ZnC4O4·2H2O (C2/c): calculated and measured properties

Volume
- calculated, r²SCAN+rVV10: 9.73 Å³/atom
- calculated, r2SCAN: 10.13 Å³/atom
- expt.: 10.27 Å³/atom (295 K, diffraction)